Compound, Symmetry, lab value, Method, Remark, Result
I₃Rb₅Sn₂, C2, -, r²SCAN+rVV10, -, computed band-gap energy 0.90 eV
BaH₆Y₃, P4mm, -, DFT-r2SCAN, -, net magnetic moment μ 0.00 μB per atom
CdCsHoTe₃, Cmcm, -, DFT-r2SCAN, -, ΔHf -1.30 eV atom⁻¹
RuTa, P4/mmm, density 14.83 g/cm³ (L1_0), DFT-PBEsol, -, calculated density 15.12 g/cc; N(EF) 0.98 per eV per atom
Zn2BeO3, Cmc21, -, DFT-PBE, -, net magnetic moment μ 0.00 μB per atom
AgCs₂F₅, P4/mmm, -, DFT-r2SCAN, -, cell volume per atom 22.6 Å^3/atom
BrH₂IO₂, P-1, -, r²SCAN+D4, -, signed distance to the hull of all other phases (positive above) 300 meV/atom
IrU, I2₁3, -, DFT-r2SCAN, -, ΔHf -0.59 eV atom⁻¹
Ba₄Fe₃O₁₀, Cmce, -, r²SCAN+U, -, cell volume per atom 13.6 Å^3/atom
CsFeSe₂, C2/c, -, r²SCAN+rVV10, -, cell volume per atom 31.8 Å^3/atom
Li₇NbO₆, R3, -, DFT-r2SCAN, the crystal is unstable, anodic limit vs. Li 2.53 V; reduction limit V_red (vs. Li) 0.86 V; voltage window width ΔV (vs. Li) 1.66 V
Sr2HfO4, Pbam, -, DFT-r2SCAN, -, calculated density 6.68 g/cc; signed distance to the hull of all other phases (positive above) 47 meV/atom; cohesion energy 6.46 eV atom⁻¹
HfV₂, R-3m, HfV2 (Fd-3m): volume 16.87 Å³/atom (diffraction), DFT-PBE, -, cell volume per atom 16.3 Å^3/atom
K₃NbSe₄, Cmc2₁, -, DFT-PBE, -, calculated density 3.21 g/cc; signed distance to the hull of all other phases (positive above) 17 meV/atom; cohesion energy 3.63 eV atom⁻¹
GeO₃Pd, Pmma, -, DFT-HSE06, -, computed minimum direct band gap 3.07 eV
B₄Os₃Sc, P6₃/m, -, DFT-r2SCAN, -, computed band-gap energy 0.00 eV
Na₂PtS₂, Cmc2₁, -, r²SCANh, -, net magnetic moment μ 0.00 μB per atom
Ba₄F₈H₂Se₂, I4/mmm, -, r²SCAN+rVV10, -, net magnetic moment μ 0.00 μB per atom
SnSr₂Te₃, Pmn2₁, -, r²SCAN+rVV10, -, calculated density 5.25 g/cc; signed distance to the hull of all other phases (positive above) 24 meV/atom; cohesion energy 3.91 eV atom⁻¹
NaS₂Tl, I-42d, -, DFT-PBEsol, -, calculated density 4.38 g/cc
TlTaBr6, F-43m, -, rev-vdW-DF2, -, cell volume per atom 34.6 Å^3/atom
HgLi₂S₂, I4/mmm, -, DFT-r2SCAN, -, calculated density 3.49 g/cc; cohesion energy 2.88 eV atom⁻¹
Ca₄S₃Se, Pm-3m, -, r²SCAN+rVV10, -, ΔHf -2.44 eV atom⁻¹
LuPPd, Pnma, -, DFT-r2SCAN, -, net magnetic moment μ 0.00 μB per atom